DFT results

Task: estimate the PET-OMAD-S (machine-learned potential) result for Sn2S3Se (space group Imm2).
Answer: volume 24 Å³ per atom

Task: estimate the vdW-DF2 result for Ba2Ta2O7 (space group Imma).
Answer: volume 16 Å³ per atom

Task: estimate the HSE06 hybrid DFT result for Ga$_{2}$SiS (space group I-42d) (uniaxial strain ∥ [100]: +1%).
Answer: volume 22 Å³ per atom

Task: estimate the HSE06 hybrid DFT result for β-Bi$_{2}$Ti$_{4}$O$_{11}$.
Answer: volume 12 Å³ per atom
Measurements on Bi2Ti4O11 (C2/m) find a volume of 12.24 Å³/atom (diffraction).

Task: estimate the PET-OMat-S (machine-learned potential) result for the Ti-Pd-Pt compound Ti$_{6}$PdPt (space group Pm-3) ((110) plane strained biaxially by +2.25%).
Answer: volume 16 Å³ per atom

Q: What does HSE06+D3(BJ) give for Zr$_{3}$SSe$_{5}$ (space group P3m1) (at a pressure of 1 GPa)?
A: The volume is 23 Å³ per atom.

Q: What does DFT (PBEsol) give for L12-ordered Fe$_{3}$Pt ((111) plane strained biaxially by -1.5%)?
A: The volume is 12 Å³ per atom.
When unstrained Fe3Pt (Pm-3m) is measured, the volume is 14.49 Å³/atom (diffraction).

Task: estimate the DFT (PBEsol) result for the rubidium aluminum silicide RbAlSi (space group P6$_{3}$/mmc).
Answer: volume 30 Å³ per atom

Q: What does DFT-LDA give for KPdO$_{6}$Br (space group P312)?
A: The volume is 14 Å³ per atom.

Task: estimate the GFN1-xTB (tight binding) result for the ruthenium oxide RuO$_{2}$ (space group P4$_{2}$/mnm) ((110) plane strained biaxially by +2%).
Answer: volume 11 Å³ per atom
When unstrained RuO2 (P42/mnm) is measured, the volume is 10.45 Å³/atom (diffraction).

Task: estimate the PET-OMAD-S (machine-learned potential) result for TaWGe (space group P4/nmm).
Answer: volume 16 Å³ per atom

Task: estimate the HSE06 hybrid DFT result for MoSi2-type AlAu$_{2}$.
Answer: volume 16 Å³ per atom

Task: estimate the r2SCAN+rVV10 result for SbNS$_{2}$F$_{6}$ (space group C2/m) (at a pressure of 1 GPa).
Answer: volume 15 Å³ per atom

Q: What does EAM (force field) give for the Au-Ag compound Au$_{3}$Ag$_{4}$ (space group Immm)?
A: The volume is 17 Å³ per atom.

Q: What does SevenNet-l3i5 (machine-learned potential) give for SrMgC$_{2}$O$_{6}$ (space group R-3)?
A: The volume is 12 Å³ per atom.

Task: estimate the MS0 result for the Zn-Ni-Ga-Al compound ZnNiGaAl (space group P4mm).
Answer: volume 13 Å³ per atom